Calculations on the Pt4YGe (001) surface (space group Pmma) (13.7 Å film) with HISS yield a DOS near EF (about ±0.2 eV) of 0.283 states/eV per atom.
Calculations on aluminum on the nickel site in NiHf4Si (space group P4/mcc) (1 in 4) with r2SCAN+rVV10 (remark: doubtful: it includes the strain energy of another functional's geometry) yield a ΔE_sub of 0.29 eV.
Calculations on chlorine on the fluorine site (2-fold site) in Tl4LiF5 (space group I4/m) (1 in 15) with r²SCAN (remark: doubtful: it includes the strain energy of another functional's geometry) yield a ΔE_sub of 2.69 eV.
With r²SCAN, we obtain for the (001) surface of Sc4BBi2 (space group I4/mmm) (15.0 Å film) a specific surface energy of 0.53 J/m².
Calculations on the (100) surface of Cu2AlBSe4 (space group I-4) (10.8 Å film) with HSE yield a specific surface energy of 0.84 J/m².
With LDA, we obtain for rock-salt calcium selenide (space group Fm-3m) a computed energy band gap of 1.83 eV. In experiments on it, the band gap is 3.85 eV (NaCl structure, 2 K, indirect, X-Gamma).
Calculations on Sr2Si2S3O3 (space group Fmmm) with r²SCAN (remark: doubtful: the cell and its end members may not have kept one structure) yield a mixing enthalpy with respect to Pm-3m SrSiO3 and Pm-3m SrSiS3 of 273.8 meV atom⁻¹.
With HSE, we obtain for the Zn2RhTi3 (110) surface (space group P4mm) (8.8 Å film) (remark: doubtful: it includes the strain energy of another functional's geometry) a specific surface energy of 1.96 J/m².
Calculations on the (101) surface plane of CsHS (cesium hydrogen sulfide) (space group I4/m) (12.0 Å film) with HSE yield a computed minimum vertical band gap of 4.125 eV.
With r²SCAN, we obtain for ZnCoZr2 (space group P4/mmm) a DOS near EF (about ±0.4 eV) of 0.634 states/eV per atom and a maximum local spin moment of 1.587 μ_B.
Calculations on silver on the gold site in Ga7AuLa2 (space group P-4m2) (1 in 4) with GGA-PBEsol yield a ΔE_sub of 0.60 eV.
Calculations on molybdenum on the titanium site (site 3 of 3) in Ir3Ti5 (space group P4/mmm) (1 in 20) with OFR2 (remark: doubtful: it includes the strain energy of another functional's geometry) yield a ΔE_sub of 1.12 eV.
With GGA-PBEsol, we obtain for AlTi4SiN2 (space group P-6m2) a wavenumber of the lowest-lying optical phonon at the Brillouin zone centre (negative if imaginary) of 114.5 1/cm.
Calculations on the (010) surface plane of KMnF4 (potassium tetrafluoromanganate(III)) (space group P2_1/c) (7.7 Å film) with PBEsol+U yield a maximum local spin moment of 3.747 μ_B.
With GGA-PBEsol, we obtain for the Zn2AuMg (100) surface (space group I4/mmm) (4.0 Å film) (remark: doubtful) a DOS near EF (about ±0.2 eV) of 0.352 states/eV per atom.
With GGA-PBEsol, we obtain for the IrRu2Hf3 (101) surface (space group P4/mmm) (9.2 Å film) a computed energy band gap of 0.00 eV.
Calculations on lutetium on the niobium site in WC-type niobium mononitride (space group P-6m2) (1 in 18) with r²SCAN yield a DOS near EF (about ±0.4 eV) of 0.264 states/eV per atom.
Calculations on neutral antisite manganese on the zinc sublattice in ZnMn2C (space group P6_3/mmc) (32-atom cell) with rev-vdW-DF2 yield a DOS near EF (about ±0.4 eV) of 0.704 states/eV per atom, an electron spin polarization in an energy window around EF of -8.49 %, a total magnetization of the cell of 36.66 μ_B and a maximum local spin moment of 3.612 μ_B.
With HSE, we obtain for Li3TaO4 (lithium orthotantalate) (space group C2/m) a computed minimum vertical band gap of 4.417 eV. In experiments on Li3TaO4 (alloy, Fm-3m), the smallest direct gap is 4.95 eV (diffuse reflectance).
With GGA-PBEsol, we obtain for Ba2LuWO6 (space group Fm-3m) a DOS near EF (about ±0.4 eV) of 0.285 states/eV per atom.
With LDA, we obtain for a neutral Te-on-Bi antisite in Y4BiTe3 (space group Cmmm) (32-atom cell, from the pure elements) (remark: doubtful: it includes the strain energy of another functional's geometry) a defect formation enthalpy ΔHf of -0.61 eV.
Calculations on Co3FeB4 (space group Pm) with GGA-PBEsol yield a DOS near EF (about ±0.4 eV) of 0.658 states/eV per atom, an electron spin polarization in an energy window around EF of -27.19 % and a maximum local spin moment of 0.810 μ_B.
Calculations on neutral antisite tin on the gold sublattice in SnAuSb (space group P3m1) (27-atom cell) with OFR2 yield a DOS near EF (about ±0.4 eV) of 0.515 states/eV per atom.
Calculations on the Pt5Ru (110) surface (space group P4/mmm) (5.8 Å film) with HSE yield a workfunction of 5.55 eV.